When La3YS6 (P3m1, trigonal) is calculated with PBEsol, the static relative permittivity is 19.5.
When ZrTe (P-6m2) is calculated with r2SCAN, the lattice parameter a is 3.806 Å, the cell parameter along the c axis is 3.869 Å, the density is 7.489 g/cc, the avg. NN distance r_NN is 2.927 Å and the average distance from Te to its 6 nearest neighbors is 2.927 Å. Measurements on ZrTe (P-6m2) find a = 3.763, c = 3.862 Å (diffraction).
When Sc2RuMg (P4/mmm, tetragonal) (at 1.5 GPa) is calculated with HSE06, the average DOS within approximately ±0.2 eV of the Fermi level is 0.324 states/eV per atom and the mean Fermi speed is 4.776 10⁵ m/s.
We ran r2SCAN on Ge7C (Amm2) (-1.6% biaxial strain in the (001) plane) and found that its lattice parameter a is 3.773 Å, its b lattice parameter is 7.543 Å, its cell parameter along the c axis is 11.00 Å, its density is 5.520 g/cc, its avg. NN distance r_NN is 2.226 Å and its shortest C–X distance (X in the first shell) is 2.073 Å.
We ran r2SCAN on La2PtAl3 (R-3m, rhombohedral) (at 1 GPa) and found that its theoretical E_gap is 0.00 eV.
When MnCu (P4/mmm, tetragonal) (lattice parameters set to MnPd values) is calculated with PBEsol, the avg. NN distance r_NN is 2.671 Å and the mean distance d_avg of the 12 nearest atoms from the Cu site is 2.704 Å.
We ran HSE06 on β-elemental tin (ε_[100] = -3.6%, uniaxial) and found that its lowest zone-center optical phonon frequency (negative if imaginary) is 47.02 cm^-1.
We ran HSE06 on CsFeF6 (R-3m, rhombohedral) (lattice parameters set to FrFeF6 values) and found that its theoretical E_gap is 4.11 eV.
We ran SevenNet-l3i5 (machine-learned potential) on Al6GaSb3As4 (R3m, rhombohedral) (remark: without LO-TO splitting) and found that its highest-frequency Γ mode without LO–TO splitting is 353 cm^-1.
When ZnPd2Cu (Fm-3m, cubic) (lattice parameters set to MgPd2Cu values) is calculated with r2SCAN, the theoretical E_gap is 0.00 eV.
When CaPdAl6 (P4/mmm, tetragonal) (-0.8% isotropic strain within the (001) plane) is calculated with HSE06, the lowest zone-center optical phonon frequency (negative if imaginary) is 110.3 cm^-1.
When Sr2Mg2HfScPt4 (C222) is calculated with PET-OMat-S (machine-learned potential) (remark: without LO-TO splitting), the highest-frequency Γ mode without LO–TO splitting is 300 cm^-1.
We ran PBEsol on Fr2AgAsCl6 (Fm-3m, cubic) (ε_biax = +2.4% in the (001) plane, all other strains zero) and found that its lowest zone-center optical phonon frequency (negative if imaginary) is 35.64 cm^-1, its ε_∞ (isotropic average) is 5.091, its long-wavelength refractive index n_∞ averaged over polarisation directions is 2.256 and its Δn (n_e − n_o) is 0.063.
When Ir2PtNiAl2 (P4mm, tetragonal) is calculated with HSE06 (remark: without LO-TO splitting), the highest-frequency Γ mode without LO–TO splitting is 408 cm^-1.
When Sr4Ti3O10 (I4/mmm, tetragonal) (ε_biax = +1% in the (001) plane, all other strains zero) is calculated with r2SCAN+D3(BJ), the energy relative to the unstrained structure is 3.067 meV per atom and the ⟨σ_∥⟩ (tension positive) is 3.826 GPa.
We ran r2SCAN on Pb5S2Se2Te (R3m, rhombohedral) and found that its theoretical E_gap is 0.73 eV.
We ran GW (G0W0@r2SCAN) on trigonal caesium bismuth bromide and found that its theoretical direct gap E_g,dir is 4.219 eV. In experiments on it, the band gap is 2.59 eV (undoped).
We ran GAM on CsNO2 (caesium nitrite) (C2, monoclinic) and found that its lowest zone-center optical phonon frequency (negative if imaginary) is 59.49 cm^-1, its ε_∞ (isotropic average) is 2.167 and its long-wavelength refractive index n_∞ averaged over polarisation directions is 1.472.
When CsK2InCl6 (R3, rhombohedral) (-1% isotropic strain within the (0001) plane) is calculated with PET-MAD-S 1.6+D3(BJ) (machine-learned potential), the mean atomic volume is 33.3 Å³ per atom.
We ran PBEsol on Nb3MoCo2 (Fmm2, orthorhombic) and found that its resistivity ρ at 300 K is 51.3 μΩ-cm.
We ran PET-MAD-S 1.6 (machine-learned potential) on B20 PdAl (+2% isotropic strain within the (001) plane) and found that its lowest zone-center optical phonon frequency (negative if imaginary) is 114.1 cm^-1.
We ran HSE12s on HfNiAs (P63/mmc, hexagonal) and found that its mean atomic volume is 15.5 Å³ per atom.
We ran r2SCAN on Ni8N (Fm-3m, cubic) and found that its magnetic moment per atom is 0.40 Bohr magnetons per atom.
When InCdBiBr5Cl (P1, triclinic) is calculated with r2SCAN+SOC, the E_form is -0.99 eV/atom.